First-principles data

As measured, Si0.5Ge0.5 (diamond-type random alloy, Fd-3m) has a highest zone-centre phonon of 490 cm⁻¹ (film, 300 K, Raman scattering). PBE gives zinc-blende Si0.5Ge0.5 (remark: without LO-TO splitting) a top zone-centre optical mode of 398 cm⁻¹.
PET-OMat-S (machine-learned potential) predicts that PbCuP2 (I-42d, no. 122) (remark: without LO-TO splitting) has a top zone-centre optical mode of 317 cm⁻¹.
MACE-MPA-0+D3(BJ) (machine-learned potential) predicts that a sheet of NiCl2 (remark: without LO-TO splitting) has a top zone-centre optical mode of 272 cm⁻¹.
SevenNet-l3i5 (machine-learned potential) gives Al2Cu (I4/mmm) (remark: without LO-TO splitting) a top zone-centre optical mode of 290 cm⁻¹.